First-principles data

Within HSE, carbon diselenide (No. 64) is found to have a calculated energy gap of 2.57 eV.

chalcopyrite AgGaSe2 (I-42d) (+3.38% shear strain between [001] and [110]) was studied in HSE, where its calculated lowest direct band-gap energy E_dir equals 1.436 eV, its median energy of optical excitations equals 5.858 eV, its energy relative to the unstrained structure equals 2.268 meV per atom and its stress in shear equals 0.860 GPa. When unstrained AgGaSe2 (I-42d) is measured, the band gap is 1.8 eV.

Within PBEsol+DMFT, MgTaCo4Ga2 (No. 123) (+2.25% uniaxial strain along [110]) is found to have a max. long-lived d moment (PM state) of 0.281 μ_B, a largest instantaneous d-shell magnetic moment of 1.399 μ_B and a mass enhancement factor of 1.567.

Within r²SCAN, MoCo3Si4 (R3) (+1% biaxial strain in the (0001) plane, other dimensions held) is found to have an average distance from each atom to its closest neighbor of 2.316 Å, a shortest Co nearest-neighbour distance of 2.301 Å and a longest Co–neighbour distance in the first coordination sphere of 2.862 Å.

Within rVV10, C5H6IN3O2 (P212121) (at 2 GPa) is found to have a conduction-band effective mass of 3.41 mₑ.

Au7Si2 (No. 164) was studied in GGA-PBEsol, where its density of electronic states g(E) within roughly 0.2 eV on either side of the Fermi level equals 0.324 states/eV per atom.

Within GGA-PBEsol, In3Al2AsSb4 (No. 5) is found to have a cell volume per atom of 30.9 A^3/atom.

Within r2SCAN+D3(BJ)-ATM, ScVO3 (No. 62) (+1% uniaxial strain along [010], other dimensions held) is found to have a magnetic moment of 0.40 μ_B/atom.

Within HSE, TiPdNi2Ge2 (No. 99) is found to have an aggregate shear-wave velocity V_S of 2.468 km/s and a θ_D from the mean sound velocity of 343.9 K.

K2NaFeBr6 (Fm-3m) was studied in mBEEF (remark: not the ground state; doubtful), where its conduction-band effective mass equals 3.56 mₑ.

Within r²SCAN, Pt3In2 (No. 194) is found to have an a of 5.616 Å, a c of 13.86 Å, a D_calc of 14.30 g cm⁻³, an average distance from each atom to its closest neighbor of 2.751 Å, a shortest In nearest-neighbour distance of 2.735 Å and a longest In–neighbour distance in the first coordination sphere of 2.895 Å. In experiments on it, a = 5.576, c = 13.692 Å (hexagonal Pt3Tl2 type, 300 K, x-ray powder diffraction).

Within r²SCAN, Hf6Zn4InPb (No. 139) (+3% biaxial strain in the (001) plane) is found to have a calculated energy gap of 0.00 eV.

Within LDA, SnMg2F6 (No. 189) (+1% uniaxial strain along [0001], other dimensions held) is found to have a calculated lowest direct band-gap energy E_dir of 4.010 eV.

MnAl3 (P42/mnm) (+1.6% biaxial strain in the (001) plane, other dimensions held) was studied in r²SCAN (remark: doubtful: so small a gap may close between the k-points), where its calculated energy gap equals 0.03 eV. As measured, unstrained MnAl3 (phase not stated) has a band gap of 0 eV (metallic, no gap).

Na2InGaTe4 (No. 25) was studied in SevenNet-l3i5 (machine-learned potential), where its cell volume per atom equals 37.8 A^3/atom.

Within GGA-PBEsol, LuRu (No. 221) is found to have a density of electronic states g(E) within roughly 0.2 eV on either side of the Fermi level of 1.044 states/eV per atom, a Fermi velocity averaged over the Fermi surface of 4.951 10⁵ m/s, a G_VRH of 57.77 GPa, an E_VRH of 152.4 GPa, an elastic constant C11 of 231.9 GPa and an elastic constant C12 of 94.30 GPa.